Calculated properties

[PBE+D3] CdHgSe2 (P3m1), biaxial ε∥ = -1.5%, (11-20) plane: atomic volume = 29 Å^3/atom
[PBE+U] V9CrO15F5 (Amm2): atomic volume = 11 Å^3/atom
[DFT-LDA] fcc In: atomic volume = 25 Å^3/atom [lab value: In (I4/mmm): volume = 26.14 Å³/atom (diffraction)]
[DFT (PBEsol)] Si-II: atomic volume = 15 Å^3/atom [lab value: Si (Fd-3m): volume = 20.02 Å³/atom (diffraction)]